DFT results

Q: What does r²SCAN give for NaCl-type CeN (under biaxial strain of +0.5% in the (111) plane)?
A: The unit cell dimension a is 5.046 Å, the density is 7.969 g cm⁻³, the average nearest-neighbour interatomic distance is 2.523 Å, the minimum first-shell coordination distance d_min of N is 2.523 Å, the maximum distance from N to its first-shell neighbors is 2.523 Å and the (111) out-of-plane strain is -0.409 %.
As measured, unstrained CeN (Fm-3m) has a = 5.011 Å (diffraction). As measured, unstrained CeN (cubic, Fm-3m) has a density of 7.89 g/cm³ (298 K).

Task: estimate the GGA-PBEsol result for NbIr (P2/m).
Answer: atomic volume 15.6 A^3/atom
Experiment gives NbIr (P4/mmm) a volume of 15.68 Å³/atom (diffraction).

Task: estimate the r²SCAN result for Fe4ZnGa3 (R-3m).
Answer: magnetic moment 1.25 Bohr magnetons per atom

Task: estimate the revTPSS result for Cs2RhCl5 (P4/mmm) (remark: doubtful).
Answer: spin polarisation near the Fermi level -49.82 %

Task: estimate the MACE-MPA-0 (machine-learned potential) result for ZrTaNb6 (Amm2).
Answer: atomic volume 18.8 A^3/atom

Task: estimate the r2SCAN+rVV10 result for PSiF7 (P-1) (remark: doubtful).
Answer: effective mass of electrons 2.52 m_0

Task: estimate the rSCAN result for LaSc6InN8 (C2/m).
Answer: calculated VBM–CBM gap 0.00 eV

Q: What does rVV10 give for CrRh5 (Cmmm) (remark: doubtful: it includes the strain energy of another functional's geometry)?
A: The formation energy from the elements is -0.04 eV per atom.

Task: estimate the LAK result for pyrite PtN2 (+1.5% uniaxial deformation along [001]) (remark: doubtful).
Answer: harmonic mean of the directional hole effective masses 0.261 m_0

Task: estimate the AM05 result for Cr3WTi2C6 (C2/m).
Answer: D(E) averaged from about 0.4 eV below to about 0.4 eV above EF 0.649 states/eV per atom, spin polarisation near the Fermi level 34.39 % and largest on-site spin moment 1.385 Bohr magnetons

Task: estimate the r²SCAN result for Nb3CoNi2Si3 (P3m1) (+1% biaxial strain in the (0001) plane) (remark: doubtful: the average over energy may be far from the value at the Fermi level itself, and can even change the other way).
Answer: D(E) averaged from about 0.2 eV below to about 0.2 eV above EF 0.471 states/eV per atom

Q: What does r²SCAN give for Sc2Ga3 (Immm)?
A: The atomic volume is 18.7 A^3/atom.